DFT results

| Compound | Symmetry | Case | Theory | Volume [Å³/atom] | measured |
|---|---|---|---|---|---|
| V11Mn | Immm, orthorhombic | - | PET-OMat-S (machine-learned potential) | 13.1 | - |
| TiCoBi | F-43m, cubic | - | LDA | 17.0 | - |
| Li2Ga2Se3Te | C2 | - | vdW-DF3-opt2 | 24.7 | - |
| Ti5Ni3 | P4/mmm, tetragonal | - | r²SCAN | 14.3 | - |
| Na2CuTlF6 | Fm-3m | - | MACE-MPA-0 (machine-learned potential) | 16.2 | - |
| LaAg5Se4 | C2/m, monoclinic | - | GGA-PBEsol | 23.3 | - |
| FeNi5Au2N2 | I4/mmm, tetragonal | - | r²SCAN | 11.2 | - |
| tetragonal diruthenium trisilicide | P-4c2, tetragonal | - | GGA-PBEsol | 13.6 | volume 13.47 Å³/atom (diffraction) |
| C14H4Cl6N4 | P-1, triclinic | - | PET-MAD-S 1.6+D3(BJ) (machine-learned potential) | 13.8 | - |
| Cd2SnGeAs4 | Fmm2, orthorhombic | - | GGA-PBEsol | 26.4 | - |
| ZnIn2GeN4 | I-42m, tetragonal | - | HSE | 13.4 | - |
| TiAgF6 | P-1, triclinic | - | r²SCAN | 13.7 | volume 14.10 Å³/atom (diffraction) |
| Hf2O | P42/mnm, tetragonal | - | GGA-PBEsol | 15.1 | - |
| Ti4IrNi3 | R-3m | -1.6% biaxial strain in the (0001) plane | HSE03 | 13.6 | - |
| Mg2Al3GaTe8 | C2, monoclinic | - | PET-OMAD-S (machine-learned potential) | 31.6 | - |
| stannous iodide (SnI2) | Pnma, orthorhombic | - | LDA | 35.5 | - |
| Ca2Co2CuO5 | Amm2 | +2% biaxial strain in the (001) plane | GGA-PBEsol | 11.6 | - |
| cubic antiperovskite Ca3GeO | - | P = 1 GPa | GGA-PBEsol | 20.1 | Ca3GeO (Pm-3m) at ambient pressure: volume 21.14 Å³/atom (diffraction) |
| B20 manganese silicide | - | +1% equibiaxial strain in (110) | GGA-PBEsol | 11.4 | unstrained MnSi (P213): volume 11.82 Å³/atom (diffraction) |
| V8Ga4BC3 | R3m | +0.8% biaxial strain in the (0001) plane | r²SCAN | 12.0 | - |
| ZrMoWO8 | Cm | at 6 GPa | LDA | 12.1 | - |
| MgV2S4 | Fd-3m, cubic | - | r²SCAN | 19.1 | - |
| Ti2Fe2Ir2SnAl | P-4m2, tetragonal | -1% [110] uniaxial strain | MACE-MPA-0 (machine-learned potential) | 14.3 | - |
| Pd4In3 | R-3, rhombohedral | - | r²SCAN | 17.1 | - |